{"formula": "wurtz-stannite Ag2CdSiS4", "case": "-2.4% biaxial strain in the (010) plane", "xc": "PBEsol", "remark": "without LO-TO splitting", "maximum zone-center phonon frequency (no LO-TO splitting) [cm-1]": 520}
{"formula": "LaScO3 (lanthanum scandium oxide)", "sg": "R3c, #161", "case": "on the lattice of YScO3", "xc": "evGW0@PBEsol", "calculated bandgap [eV]": 7.11, "observed": "unstrained LaScO3 (Pnma): band gap = 6.0 eV (onset of optical conductivity)"}